Simulation summary

We ran HSE03 on LiMgAs (space group F-43m) (at 10 GPa) and found that its calculated bandgap energy is 1.65 eV. When Ti2CuAl (space group P4/mmm) is calculated with GGA-PBEsol, the cell volume per atom is 14.6 A^3/atom. In experiments on CsK2Sb (cubic, Fm-3m), the band gap is 1.0 eV (p-type photocathode). When cubic CsK2Sb (at a pressure of 6 GPa) is calculated with GW (G0W0 from PBE), the calculated smallest valence-to-conduction band gap at the same k-point is 2.323 eV. In the lab, unstrained Ca3NSb (Pm-3m) shows a volume of 22.87 Å³/atom (diffraction). When Ca3NSb (space group Pm-3m) (-3% biaxial strain in the (111) plane) is calculated with r²SCAN, the cell volume per atom is 21.9 A^3/atom. Experimentally, unstrained BeO (P63mc) has a longitudinal speed of sound of 11.5 km/s (density 2.84 g/cm3, not fully dense). Experimentally, unstrained BeO (bromellite, P63mc) has a C33 of 494 GPa and a C44 of 153 GPa. Experimentally, unstrained BeO (hexagonal, P63mc) has a Poisson's ratio of 0.26 (ceramic, 99.5% pure). We ran GGA-PBEsol on wurtzite BeO (space group P6_3mc) ((0001) in-plane biaxial strain of -1%) and found that its c33 is 497.2 GPa, its c44 is 135.7 GPa, its total energy per atom referenced to zero strain is 2.619 meV/atom, its average in-plane normal stress (+ tensile, − compressive) is -5.539 GPa, its ν (Hill average) is 0.224 and its isotropic aggregate VP is 12.01 km/s. When CsCdCl3 (P63/mmc) at ambient pressure is measured, the optical gap is 4.75 eV (optical absorption). We ran MS2 on cubic CsCdCl3 (at a pressure of 0.5 GPa) and found that its calculated smallest valence-to-conduction band gap at the same k-point is 2.919 eV. When calcite-type MgCO3 ((0001) in-plane biaxial strain of +1%) is calculated with GGA-PBEsol, the strain perpendicular to the (0001) plane is -0.789 %. When Zn2STe (space group R3m) ((0001) in-plane biaxial strain of +1.5%) is calculated with Stillinger-Weber (force field), the total energy per atom referenced to zero strain is 6.462 meV/atom and the average in-plane normal stress (+ tensile, − compressive) is 2.725 GPa. When SiS2 (space group P3_221) is calculated with GGA-PBEsol, the modulus of rigidity (Hill average) is 17.23 GPa, the isotropic Young's modulus in the Voigt–Reuss–Hill (VRH) scheme is 44.37 GPa, the c11 is 47.75 GPa, the c12 is 28.99 GPa and the c13 is 14.39 GPa. Measurements on SrMoO4 (I41/a) find a shear modulus of 33.4 GPa (Hill average from single-crystal elastic constants, ultrasonic pulse), a Young's modulus of 87 GPa, a C11 of 119 GPa (ultrasound velocities), a C12 of 62 GPa (ultrasound velocities) and a C13 of 48 GPa (ultrasound velocities). We ran GGA-PBEsol on scheelite-type SrMoO4 (space group I4_1/a) and found that its modulus of rigidity (Hill average) is 33.67 GPa, its isotropic Young's modulus in the Voigt–Reuss–Hill (VRH) scheme is 87.39 GPa, its c11 is 120.2 GPa, its c12 is 61.94 GPa and its c13 is 46.17 GPa. When Pd (space group Fm-3m) ([110]–[001] shear strain: +3.38%) is calculated with r²SCAN, the electron-phonon coupling parameter is 0.408 and the electron mean free path (EMFP) at room temperature is 7.888 nm. We ran SevenNet-0 (machine-learned potential) on cubic ReO3 (at a pressure of 5 GPa) (remark: without LO-TO splitting) and found that its highest-frequency Γ mode without LO–TO splitting is 634 cm-1. When Mo3Ni (space group Pm-3m) is calculated with GGA-PBE, the cell volume per atom is 14.5 A^3/atom. When TaNbGe2 (space group P-6m2) is calculated with PET-MAD-S 1.6 (machine-learned potential), the c11 is 164.2 GPa, the c12 is 101.2 GPa, the c13 is 31.04 GPa, the c33 is 351.9 GPa and the c44 is -14.33 GPa. When Ti2Cd (space group I4/mmm) (+0.8% biaxial strain in the (001) plane) is calculated with MACE-MPA-0 (machine-learned potential), the minimum optical phonon frequency ω_min at the Γ point (imaginary modes negative) is 108.0 cm-1. Measurements on unstrained ZnO (P63mc) find a density of 5.606 g/cm³ (bulk). When B3 ZnO (+1.2% uniaxial deformation along [110]) is calculated with GGA-PBEsol, the ρ_calc is 5.720 g/cm^3, the average nearest-neighbor distance is 1.972 Å, the smallest first-neighbour distance of oxygen is 1.972 Å, the longest center-to-vertex distance in the O coordination polyhedron is 1.973 Å and the average Poisson strain is -0.460 %. When NbRh (space group P6_3/mmc) is calculated with PW91, the enthalpy of formation is -0.06 eV per atom. When LaRuGa (space group P4/nmm) is calculated with PET-MAD-S 1.6 (machine-learned potential), the modulus of rigidity (Hill average) is 27.49 GPa, the isotropic Young's modulus in the Voigt–Reuss–Hill (VRH) scheme is 68.45 GPa, the c11 is 124.8 GPa, the c12 is 60.13 GPa, the c13 is 19.17 GPa and the c33 is 39.96 GPa. When TiTa2VC4 (space group P4/mmm) is calculated with r²SCAN, the calculated bandgap energy is 0.00 eV. We ran GGA-PBEsol on B1 ScAs ((001) in-plane biaxial strain of +1%) and found that its ρ0λ along c is 38.02 10⁻¹⁶ Ω m², its total energy per atom referenced to zero strain is 2.807 meV/atom and its average in-plane normal stress (+ tensile, − compressive) is 2.225 GPa. We ran PET-OMAD-S (machine-learned potential) on rock salt ScBi (space group Fm-3m) and found that its enthalpy of formation is -0.74 eV per atom. When NbMo (space group P4/nmm) (SL with (m, n) = (4, 4)) is calculated with MACE-MPA-0 (machine-learned potential), the enthalpy of formation is -0.05 eV per atom. We ran Stillinger-Weber (force field) on zinc blende CdSe ((111) in-plane biaxial strain of +2.4%) and found that its total energy per atom referenced to zero strain is 10.85 meV/atom and its average in-plane normal stress (+ tensile, − compressive) is 2.538 GPa. When Ge3Si (space group P-4m2) ((001) in-plane biaxial strain of -3%) is calculated with MACE-MPA-0 (machine-learned potential), the cell volume per atom is 21.8 A^3/atom.